First-principles data

Br4 Li1 V1 (I4_1md, #109)
functional: r2SCAN
theoretical band gap E_g: 0.51 eV

Bi1 P1 Pb1 Sn1 (R3m, #160)
functional: PBEsol0
theoretical band gap E_g: 1.01 eV

O6 Pb1 Sn1 Ti1 Zr1 (Pmm2, #25)
functional: HSE03
remark: doubtful: the step to a band edge, which was taken from another method's bands, may not hold here
theoretical band gap E_g: 2.46 eV

GeSb2Te4, sheet, +0.75% biaxial strain in its plane
functional: PBE
theoretical band gap E_g: 0.26 eV

ordered Ge1.5Si1.5N4 (Pm, #6)
functional: HSE06@PBE
theoretical band gap E_g: 4.80 eV

TaSnSe4 (P-3m1)
functional: PBEsol
theoretical band gap E_g: 0.00 eV

face-centered cubic Pt, at 10 gigapascals
functional: LDA+SOC
theoretical band gap E_g: 0.00 eV
measured: Pt (Fm-3m) at ambient pressure: band gap 0 eV (a metal, no gap)

AuPdIn (F-43m)
functional: RPBE
theoretical band gap E_g: 0.00 eV

Al1 Co4 Ta1 (P-3m1, #164), spins antiparallel between neighbouring (11-20) planes
functional: LDA
theoretical band gap E_g: 0.00 eV

ordered PtGe0.5Si0.5 (Pm, #6), at 2 gigapascals
functional: PBE
theoretical band gap E_g: 0.00 eV

MgO (Fm-3m)
functional: r2SCAN
theoretical band gap E_g: 5.62 eV
measured: band gap 7.67 eV (ground-state structure, not zinc-blende)

α-MoO3 (Pnma)
functional: HSE06@PBE
theoretical band gap E_g: 3.34 eV
measured: band gap 3.0 eV (orthorhombic layered)

Cu1 In2 Sn2 (C2/c, #15)
functional: LDA (VWN)
theoretical band gap E_g: 0.00 eV

Co1 Ni1 Pt1 (Imm2, #44), +1.5% strain applied along the [100] axis
functional: LDA
theoretical band gap E_g: 0.00 eV

Co1 Fe1 (P-6m2, #187), -0.5% (0001) biaxial strain
functional: WC
theoretical band gap E_g: 0.00 eV
measured: unstrained Co1 Fe1 (phase not stated): band gap 0 eV (metallic, no gap)

2H-PbI2, -1.5% (0001) biaxial strain
functional: PBE0
theoretical band gap E_g: 3.57 eV
measured: unstrained PbI2 (P-3m1): band gap 2.4 eV

Cu3 Pd3 Sn2 (R-3m, #166), at 16 gigapascals
functional: r2SCAN
theoretical band gap E_g: 0.00 eV

Cl1 V1 (Fm-3m, #225)
functional: HSEsol
remark: not the ground state
theoretical band gap E_g: 0.00 eV

C6 Si5 Sn1 (P3m1, #156), at 4.5 gigapascals
functional: r2SCAN
theoretical band gap E_g: 1.01 eV

ordered Ga0.75Al0.25N (Pmc2_1, #26), +1.5% strain applied along the [100] axis
functional: PBE
theoretical band gap E_g: 2.20 eV
measured: Ga0.75Al0.25N (alloy, P63mc): band gap 3.95 eV (film, 106 nm, 300 K, spectroscopic ellipsometry)

Al1 As5 Ga6 P2 (R3m, #160), -1% strain applied along the [0001] axis
functional: r2SCAN
theoretical band gap E_g: 1.27 eV

VFeBi (F-43m)
functional: PBE0
theoretical band gap E_g: 2.18 eV

ordered Sn0.5Si0.5O2 (P6_3mc, #186), at the lattice parameters of SiGeO4
functional: PBE0@PBE
theoretical band gap E_g: 6.92 eV

Na2YAuCl6 (Fm-3m)
functional: HSE06
theoretical band gap E_g: 3.26 eV

Se2 Sn1 (P4_2/mnm, #136)
functional: PBE
theoretical band gap E_g: 0.00 eV
measured: Se2 Sn1 (P-3m1): band gap 1.23 eV (piezoreflectance and absorption)

Br2 Cl1 Cs1 Pb1 (P4/mmm, #123), +2% (110) biaxial strain, out-of-plane dimension fixed
functional: PBEsol
theoretical band gap E_g: 1.42 eV
measured: unstrained Br2 Cl1 Cs1 Pb1 (alloy, Pnma): band gap 2.59 eV

cubic HfO2 (Fm-3m)
functional: HSE06
theoretical band gap E_g: 5.43 eV
measured: HfO2 (phase not stated): band gap 5.65 eV (300 K)

Ba3 O9 Sn2 Zr1 (Cmmm, #65)
functional: PBEsol
theoretical band gap E_g: 2.26 eV

B27 FeB, FM ordering
functional: LDA
theoretical band gap E_g: 0.00 eV
measured: FeB (Pnma): band gap 0 eV (a metal, no gap)

rutile ZnF2 (P4_2/mnm, #136), uniaxial ε_[001] = +3%, ε_⊥ = 0
functional: HSE06@PBE
theoretical band gap E_g: 5.78 eV
measured: unstrained ZnF2 (P42/mnm): band gap 7.0 eV

Co1 Ge1 Pt1 Si1 (Pm, #6), +0.75% (001) biaxial strain
functional: PBE
theoretical band gap E_g: 0.00 eV

O2 Si1 (Ima2, #46), -3.6% (001) biaxial strain
functional: GLLB-SC
theoretical band gap E_g: 10.25 eV
measured: unstrained O2 Si1 (quartz, P3121): band gap 9.0 eV (approximate)